Crystal; Symmetry; Case; Functional; Result; measured
CsO₆TaW; Imma; -; HSE; calculated band gap 4.22 eV; CsO6TaW (defect pyrochlore, Fd-3m): optical gap 3.8 eV (powder, undoped)
La₂MgO₂Se₂; P4₂/nmc; -; r²SCAN; "binding energy of a hydrogen-like donor 50.8 meV; orbital radius of a hydrogen-like donor 9.1 Å; static permittivity that screens a point charge 15.9"; -
BiInS2; P21/m; (101) surface; r²SCAN; surface energy 0.43 J/m2; -
S₄SnSr₂; Ama2; -; r2SCAN, averaged at 300 K, over all directions; mean hole mass 2.25 mₑ; -
AgIn₂Sc; P4/mmm; -; GGA-PBEsol; calculated band gap 0.00 eV; -
Hf2BN; Cmcm; -; r2SCAN+rVV10; net moment 0.00 μB/atom; -
alpha-NaFeO2-type HfN₂Sr; -; -; HSE; calculated band gap 1.18 eV; -
TiNiSi-type CoMnSi; -; -; r²SCAN; "elongation of the equilibrium shape 1.109; flatness of the equilibrium shape 1.06; share of the equilibrium shape on its main form of face 28 %; mean surface energy of the equilibrium shape 2.05 J/m²; formation energy of a 5 nm particle -0.268 eV per atom; sphericity of the equilibrium shape 0.95"; -
barium monosilicide (BaSi); Cmcm; -; r²SCAN; volume 31.6 Å³/atom; volume 30.97 Å³/atom (diffraction)
GaHf₃N₄; Pm-3m; -; r2SCAN+rVV10; bulk modulus 254 GPa; -
pyrophanite (manganese titanate); -; -; HSE06 (on a learned potential's structures, which DFT didn't relax again where its forces were small, with any size correction from that potential's own relaxations, and in HSE06's lattice); migration barrier for interstitial H in all three directions, by HSE06 0.635 eV; -
NiY₂Zn; Fm-3m; (110) surface; the study of adsorption in HSE06 (starting from r2SCAN's structures); "adsorption energy of H by HSE06 -0.87 eV; adsorption energy of CH3 by HSE06 -0.09 eV; adsorption energy of H less that of CH3 by HSE06 -0.78 eV"; -
full-Heusler AlCo₂Mn; -; (331) surface; r²SCAN; work function 4.44 eV; -
Ba₃Nb₂O₉Sr; P6₃/m; (10-14) surface; HSE06, as a correction to r2SCAN; "electron affinity by HSE06 1.05 eV; ionisation energy by HSE06 at the most stable face 6.37 eV"; -
Ir₂O₆Y; P-31m; -; r²SCAN; energy of formation -1.66 eV/atom; -
Cu2HgSnTeS3; Cm; -; HSE; "calculated least direct gap 0.52 eV; calculated band gap with spin-orbit coupling 0.49 eV"; -